First-principles data

compound & symmetry & system & method & theoretical band gap [eV] & measured \\
\hline
antifluorite rubidium selenide & - & +1.2% biaxial strain in the (001) plane & GW (G₀W₀@PBE) & 3.26 & - \\
CdZnS2 & P-4m2 & +1.2% biaxial strain in the (001) plane & HSE06@PBE & 2.53 & - \\
zinc blende cadmium sulfide & #216 & +2.4% biaxial strain in the (001) plane, other dimensions held & HSE & 1.69 & unstrained CdS (zincblende, F-43m): band gap = 2.4 eV (300 K, direct) \\
hexagonal diamond Si & P63/mmc & at 4 GPa & mBJ & 1.02 & Si (4-layer polytype, P63/mmc) at ambient pressure: band gap = 1.2 eV (optical transmission) \\